DFT results

We ran HSE on SbBrF2 in P21/c and found that its calculated least direct gap is 4.93 eV and its calculated band gap with spin-orbit coupling is 4.70 eV.
When Tl2CuO4 in I41/a is calculated with r2SCAN+U, the density is 8.78 g/cm³ and the energy above competing phases is 143 meV/atom.
We ran an optimally tuned hybrid (PBE-based, with a spin-orbit correction) on SrHg3B4O10 in P1 and found that its calculated excess of the least direct gap over the band gap, by the optimally tuned hybrid is 0.04 eV.
When Sr2La3C10 in I4/mmm is calculated with r²SCAN, the magnetic moment is 0.00 μB per atom.
When TaSiO4 in C2/m is calculated with HSE, the magnetic moment is 0.00 μB per atom.
When TmGaF6 in Fm-3m is calculated with r²SCAN, the density is 4.53 g/cm³ and the energy above competing phases is 32 meV/atom.
When TlBiSe2 in P4/mmm is calculated with r2SCAN+rVV10, the bulk modulus is 56 GPa. Experimentally, TlBiSe2 (R-3m) has a bulk modulus of 35.1 GPa (powder, equation of state under pressure).
When K2TaWO6 in Fm-3m is calculated with r2SCAN, from the optical spectrum, the plasma energy of the free electrons is 4.09 eV.
When Pd2Cu3 in I4/mmm is calculated with r²SCAN, the density is 10.40 g/cm³, the energy above competing phases is 6 meV/atom, the cohesive energy is 4.09 eV/atom and the states at Fermi level is 0.26 per eV per atom.
When Tm2GaAs2 in P4/nmm (ISPIN = 1) is calculated with r²SCAN, the volume is 22.6 Å³ per atom.
When K6Ca4Mn10Sn3Sb7 in P4mm is calculated with r²SCAN, the density is 4.31 g/cm³, the energy above competing phases is 28 meV/atom, the cohesive energy is 3.00 eV/atom and the states at Fermi level is 0.23 per eV per atom.
When the (21-30) surface of SrAl2As2 in P63/mmc is calculated with r²SCAN, the surface energy is 0.81 J/m².
We ran r²SCAN on Mg2SiB2 in P-6m2 and found that its shear modulus is 80 GPa and its Young's modulus is 193 GPa.
When RbCu2I2Br in Imm2 is calculated with r²SCAN, the electronic permittivity by r2SCAN is 4.23.
We ran DD-RSH-CAM with spin-orbit coupling on SrSnV2WO11 in Cc and found that its calculated excess of the least direct gap over the band gap by DD-RSH-CAM is 0.08 eV.
We ran r²SCAN on GaGe2 in I41/amd and found that its root-mean-square Fermi velocity is 7.84 10⁵ m/s, its plasma frequency along a is 5.09 eV, its plasma frequency along b is 5.09 eV and its plasma frequency along c is 3.57 eV.
When the (0001) surface of SbAsSe3 in R3m is calculated with r2SCAN+rVV10, the surface energy is 0.17 J/m².
We ran r²SCAN on Sc4BeB6 in Cmmm and found that its volume is 11.2 Å³ per atom.
We ran r2SCAN+rVV10 on the (010) surface plane of BaIn2Te4 in Cccm and found that its surface energy is 0.43 J/m².
When RbPrO2 in R-3m is calculated with r2SCAN+rVV10, the formation energy is -2.80 eV per atom.
When Sr2EuMgSi2O8 in P-1 is calculated with Boltzmann equation in r2SCAN, the share of the lattice thermal conductivity that is tunnelling between modes at 300 K by the Boltzmann equation in r2SCAN is 30.10 % and the mean width of the phonons, as a share of their frequency, in r2SCAN at 300 K is 3.9 %.
We ran r²SCAN on Mg2HgCdS4 in Pmm2 and found that its formation energy is -1.08 eV per atom.
When Lu2GeO5 in Pnnm is calculated with HSE06, on the structure from r2SCANh, of the electrons alone, at long wavelengths, the refractive index in HSE06 is 1.713 and the birefringence in HSE06 is 0.042.
We ran r²SCAN on VRuB4 in Pmmn (spin-orbit: if heavy) and found that its resistivity at 300 K of a square wire 8 nm wide in r2SCAN, with any correction for spin-orbit coupling is 14.5 μΩ cm.
When the (210) surface of CuBe2 in Fd-3m is calculated with r²SCAN, the work function is 4.55 eV.
We ran r²SCAN on Y3InN in Pm-3m and found that its magnetic moment is 0.00 μB per atom.
When Ba2SrPbTe4 in Pmma is calculated with HSE, the calculated least direct gap is 2.21 eV.
We ran r2SCAN+rVV10 on the (100) surface plane of ZnCN2 in I-4m2 and found that its surface energy is 0.67 J/m².
We ran r²SCAN on LiGeAsO5 in P-1 and found that its magnetic moment is 0.00 μB per atom.
We ran r2SCAN+rVV10 on K3SbTe3 in P213 and found that its change of the mean refractive index with pressure is 97.84 10⁻³ per GPa, its largest stress-optic coefficient is 52.01 per TPa, its largest acousto-optic figure of merit for longitudinal sound is 226.52 10⁻¹⁵ s³/kg and its largest Brillouin figure n⁷p²/ρv is 1312 10⁻⁹ m² s/kg.
We ran r2SCAN's bands fitted to HSE06's (with spin-orbit coupling) on ordered GeTe0.75S0.25 in R3m (temperature: 300, bands: hse06, doping: 19) and found that its band gap of the bands used, in HSE06 with spin-orbit coupling, negative for an overlap is 0.32 eV.
When CdTa2N4 in Fd-3m is calculated with r²SCAN, the density is 9.84 g/cm³, the energy above competing phases is 79 meV/atom and the cohesive energy is 6.06 eV/atom.